DFT results

Formula	Space group	Case	lab value	Method	Remark	Result
WIr3	Pm-3m	-	WIr3 (P63/mmc): volume 14.35 Å³/atom (diffraction)	r2SCAN	-	volume 14.6 Å³/atom
TlF₃	Pnma, No. 62	-	volume 12.25 Å³/atom (diffraction)	r2SCAN	-	volume 12.5 Å³/atom
CuGe₂As₃	Imm2, No. 44	(100)-oriented surface, 4.0 Å thick layer	-	HSE06	doubtful: it includes the strain energy of another functional's geometry	surface energy 0.52 J/m2
RbSr₂TaO₅	Immm, No. 71	-	-	PBEsol	-	shear modulus (Hill average) 53.89 GPa; Young's modulus (Hill average) 138.0 GPa; Poisson's ratio (Hill average) 0.280; longitudinal speed of sound in a polycrystal 5.388 km/s; transverse speed of sound in a polycrystal 2.977 km/s
La3Bi2S	P-3m1	-	-	PBEsol	-	formation energy -1.41 eV/atom
HoOF	R3̄m, No. 166	(0001)-oriented surface, 6.3 Å thick layer	-	r2SCAN	-	electron affinity 3.71 eV
SrAgAl₆	P4/mmm, No. 123	-	-	HSE12s	-	density of states within about 0.4 eV of the Fermi level 0.253 states/eV per atom
SrHfO₃	R3̄c, No. 167	-	SrHfO3 (cubic perovskite, Pm-3m): band gap 6.1 eV	HSE06	-	calculated widest gap near the Fermi level 5.759 eV; calculated gap between filled and empty levels 5.759 eV